crystal & symmetry & experiment & theory & average volume per atom [A^3/atom] \\
\hline
C14H11DyN2O11 & No. 2 & - & r²SCAN+rVV10 & 9.6 \\
InCrBr2F & P4/mmm & - & r²SCAN+U+rVV10 & 23.3 \\
Tl2Rh2SnO6 & C2/m & - & r²SCAN & 14.9 \\
Ce2Ni3ZnSi4 & P-4m2 & - & r²SCAN & 15.8 \\
Sr2CeS4 & No. 55 & - & r²SCAN+rVV10 & 26.7 \\
PtS2 & No. 61 & PtS2 (P-3m1): volume = 18.26 Å³/atom (diffraction) & r²SCAN+rVV10 & 20.0 \\
YScCu & No. 189 & - & r²SCAN & 22.3 \\
La3Ni8Sn & No. 160 & - & r²SCAN & 15.7 \\
RhPtBi4 & No. 14 & - & r²SCAN+rVV10 & 24.8 \\
MnHC2O3 & No. 14 & - & r²SCAN & 10.4 \\
Cm5O4(SeO3)2Br3 & No. 12 & - & r²SCAN & 18.0 \\
Au2InBi2 & No. 194 & - & r²SCAN+rVV10 & 25.8 \\
IrPd2Zn5 & No. 139 & - & r²SCAN & 13.8 \\
Tl2Pd3(P2O7)2 & No. 74 & - & r²SCAN & 15.4 \\
Zr6CuZn5 & No. 71 & - & r²SCAN & 18.2 \\
ErS2 & No. 14 & - & r²SCAN & 19.5 \\
Ca5In2As6 & No. 55 & - & r²SCAN+rVV10 & 25.0 \\
ZnFe2F6 & No. 14 & - & r²SCAN+U & 12.7 \\
Ba3Ga2SnGe & No. 44 & - & r²SCAN & 33.2 \\
Ni3Ir & No. 62 & - & r²SCAN & 11.7 \\
SrAgAu10 & Pmmm & - & r²SCAN & 20.6 \\
LaAl3 & No. 194 & - & r²SCAN & 21.1 \\
La2IrBr & No. 166 & - & r²SCAN+rVV10 & 29.4 \\
ScIr4Sn6 & I-42m & - & r²SCAN & 21.1 \\
SrTiNbIr2 & I-4m2 & - & r²SCAN & 20.7 \\
CoMoPoO6 & No. 18 & - & r²SCAN+U+rVV10 & 12.9 \\
La6Ge3TeS2 & No. 12 & - & r²SCAN+rVV10 & 29.7 \\
PdAu2F6 & No. 2 & - & r²SCAN+rVV10 & 14.0 \\
RbAuNpTe3 & No. 63 & - & r²SCAN+rVV10 & 33.2 \\
YPd4Cu2Ga & No. 166 & - & r²SCAN & 15.4 \\
KNi(CO3)2 & No. 148 & - & r²SCAN+U & 12.2 \\
SrIn2UBr8 & No. 2 & - & r²SCAN+U & 39.0 \\